Simulation summary

zinc-blende GaP [F-43m] / GW (G₀W₀@PBE) / calculated smallest direct gap: 2.788 eV [experimental value: smallest direct gap 2.78 eV (E0 end point of the alloy series)]
trigonal Ge2Mo3C3Sn2 [P3m1] / rev-vdW-DF2 / lattice constant a: 3.342 Å / cell length c: 18.21 Å / calculated density: 6.660 g/cc / nearest-neighbor distance averaged over all atoms: 2.237 Å
trigonal Cu2AlGaO4 [P-3m1] / DFT-PBE (remark: doubtful) / harmonic mean of the directional hole effective masses: 4.111 mₑ
TiPdAgAl [F-43m] / DFT-PBE / density of states within about 0.2 eV of the Fermi energy: 0.545 states/eV per atom / average vF: 2.398 10⁵ m/s
monoclinic Ti2HfMoC4 [C2/m], +1.2% uniaxial strain along [010] / DFT (r2SCAN) / lattice constant a: 10.30 Å / unit-cell edge length b: 3.160 Å / cell length c: 5.392 Å / calculated density: 8.036 g/cc / nearest-neighbor distance averaged over all atoms: 2.178 Å / shortest Hf–X distance (X in the first shell): 2.243 Å
rhombohedral ZrSnGeSi3N8 [R3m], +1.2% uniaxial strain along [0001] / DFT-PBEsol / CBM effective mass: 0.20 mₑ
GeBiInSe4, atomically thin sheet / HSEsol / calculated VBM–CBM gap: 0.6 eV
monoclinic W4S5Se3 [Cm], Cm order with 40% unlike pairs / MACE-MPA-0+D3(BJ) (machine-learned potential) / ΔE relative to the Cm ordered structure (50% unlike pairs): 0.649 meV atom⁻¹
Ta6Fe8Ni8Ge7 [Fm-3m] / DFT-PBE / lattice constant a: 11.44 Å
hexagonal In2GaAlS6 [P-6m2] / SevenNet-0 (machine-learned potential) / elastic stiffness constant C44: 30.46 GPa / Hill-averaged Poisson ratio: 0.375 / speed of sound (longitudinal, polycrystalline): 4.948 km/s / polycrystalline transverse sound velocity: 2.216 km/s / Debye temperature from elastic wave velocities: 267.3 K
monoclinic SnSi5Ge6 [Pm], +1.6% uniaxial strain along [100] / DFT (r2SCAN) / atomic volume: 23 A^3/atom
trigonal WMo3S4Se4 [P3m1], -1% biaxial strain in the (0001) plane / r2SCAN+D3(BJ) (remark: doubtful) / CBM effective mass: 0.62 mₑ